DFT results

zirconium dodecaboride (space group Fm-3m), -1.2% biaxial strain in the (111) plane by r2SCAN meta-GGA (remark: without LO-TO splitting) → highest zone-center phonon 1137 cm⁻¹; vs experimental value: unstrained ZrB12 (Fm-3m): highest zone-centre phonon = 1090 cm⁻¹ (single crystal, polarised Raman scattering)